{"formula": "half-Heusler yttrium palladium bismuthide", "xc": "PET-MAD-S 1.6 (machine-learned potential)", "remark": "without LO-TO splitting", "highest Γ-point phonon frequency [cm^-1]": 157}
{"formula": "Ni2NH", "sg": "P-4m2", "xc": "PET-OMAD-S (machine-learned potential)", "remark": "without LO-TO splitting", "highest Γ-point phonon frequency [cm^-1]": 1440}
{"formula": "BaInAs (barium indium arsenide)", "sg": "P3m1, No. 156", "xc": "SevenNet-0+D3(BJ) (machine-learned potential)", "remark": "without LO-TO splitting", "highest Γ-point phonon frequency [cm^-1]": 133}
{"formula": "Al3In", "sg": "I4/mmm", "case": "+1% biaxial strain in the (001) plane", "xc": "LDA", "remark": "doubtful: the k-mesh, or the interpolation on it, may be too coarse; without LO-TO splitting", "highest Γ-point phonon frequency [cm^-1]": 252}
{"formula": "PbSrZr2O6 (lead strontium zirconium oxide)", "sg": "Fm-3m, No. 225", "xc": "SevenNet-0 (machine-learned potential)", "remark": "without LO-TO splitting", "highest Γ-point phonon frequency [cm^-1]": 811}
{"formula": "α-stannous oxide", "sg": "P4/nmm, No. 129", "case": "-2.25% biaxial strain in the (001) plane", "xc": "PBE+D3", "remark": "without LO-TO splitting", "highest Γ-point phonon frequency [cm^-1]": 510}
{"formula": "TaNbC", "sg": "P-3m1", "case": "+1.5% biaxial strain in the (11-20) plane, other dimensions held", "xc": "PET-OMat-S (machine-learned potential)", "remark": "without LO-TO splitting", "highest Γ-point phonon frequency [cm^-1]": 621}
{"formula": "KSn2Cl5 (potassium tin chloride)", "sg": "I4/mcm, No. 140", "case": "at 1 GPa", "xc": "r2SCAN", "remark": "without LO-TO splitting", "highest Γ-point phonon frequency [cm^-1]": 255}
{"formula": "InGaO3 (indium gallium oxide)", "sg": "R-3, No. 148", "xc": "r2SCAN+rVV10", "remark": "without LO-TO splitting", "highest Γ-point phonon frequency [cm^-1]": 667}
{"formula": "Ge3Si", "sg": "C2/m, No. 12", "case": "+3% uniaxial strain along [001], other dimensions held", "xc": "Tersoff (force field)", "remark": "without LO-TO splitting", "highest Γ-point phonon frequency [cm^-1]": 476}
{"formula": "GeSi3", "sg": "R3m", "case": "+2% biaxial strain in the (0001) plane", "xc": "Tersoff (force field)", "remark": "without LO-TO splitting", "highest Γ-point phonon frequency [cm^-1]": 501, "experimental value": "Si0.75Ge0.25 (diamond-type random alloy, Fd-3m): highest zone-centre phonon = 502 cm⁻¹ (film, 300 K, Raman scattering)"}
{"formula": "trigonal Te", "sg": "P3121", "case": "-1.5% biaxial strain in the (0001) plane", "xc": "PET-OMat-S+D3(BJ) (machine-learned potential)", "remark": "without LO-TO splitting", "highest Γ-point phonon frequency [cm^-1]": 134, "experimental value": "unstrained Te (P3221): highest zone-centre phonon = 142 cm⁻¹ (Raman)"}
{"formula": "LaYAl2O6", "sg": "Imm2", "xc": "MACE-MPA-0+D3(BJ) (machine-learned potential)", "remark": "without LO-TO splitting", "highest Γ-point phonon frequency [cm^-1]": 750}
{"formula": "cubic PTO", "case": "started as Pm-3m", "xc": "PBEsol", "remark": "without LO-TO splitting", "highest Γ-point phonon frequency [cm^-1]": 487, "experimental value": "PbTiO3 (tetragonal, P4mm): highest zone-centre phonon = 794 cm⁻¹ (single crystal, A1(LO3) mode, Raman)"}
{"formula": "PZT 50/50", "sg": "I4/m, No. 87", "xc": "PBEsol", "remark": "without LO-TO splitting", "highest Γ-point phonon frequency [cm^-1]": 787}
{"formula": "niobium phosphide", "sg": "I41md, No. 109", "case": "at 6 GPa", "xc": "PET-OMAD-S+D3(BJ) (machine-learned potential)", "remark": "without LO-TO splitting", "highest Γ-point phonon frequency [cm^-1]": 427, "experimental value": "NbP (I41md) at ambient pressure: highest zone-centre phonon = 391 cm⁻¹ (single crystal, Raman at room temperature)"}
{"formula": "gamma-TiAl", "sg": "P4/mmm", "case": "at 9 GPa", "xc": "PET-OMAD-S (machine-learned potential)", "remark": "without LO-TO splitting", "highest Γ-point phonon frequency [cm^-1]": 354}
{"formula": "Pb3ZrNb2O9 (lead zirconium niobium oxide)", "sg": "Pm, No. 6", "xc": "SevenNet-l3i5 (machine-learned potential)", "remark": "without LO-TO splitting", "highest Γ-point phonon frequency [cm^-1]": 610}
{"formula": "Pb2ZnBr6 (lead zinc bromide)", "sg": "I4/mmm, No. 139", "xc": "rVV10", "remark": "without LO-TO splitting", "highest Γ-point phonon frequency [cm^-1]": 189}
{"formula": "GeSiO4", "sg": "Cmmm, No. 65", "case": "-3% biaxial strain in the (001) plane", "xc": "PBEsol", "remark": "without LO-TO splitting", "highest Γ-point phonon frequency [cm^-1]": 936}
{"formula": "PbAs2O6", "sg": "P-31m, No. 162", "xc": "PBEsol", "remark": "without LO-TO splitting", "highest Γ-point phonon frequency [cm^-1]": 713}
{"formula": "Ge2Pb9C", "sg": "P3m1, No. 156", "xc": "PET-MAD-S 1.6 (machine-learned potential)", "remark": "without LO-TO splitting", "highest Γ-point phonon frequency [cm^-1]": 445}
{"formula": "Hg2SSe", "sg": "P4/mmm, No. 123", "xc": "PBEsol", "remark": "without LO-TO splitting", "highest Γ-point phonon frequency [cm^-1]": 193}
{"formula": "NaMgAs (sodium magnesium arsenide)", "sg": "P4/nmm, No. 129", "case": "-2.25% biaxial strain in the (001) plane, other dimensions held", "xc": "PBEsol", "remark": "without LO-TO splitting", "highest Γ-point phonon frequency [cm^-1]": 321}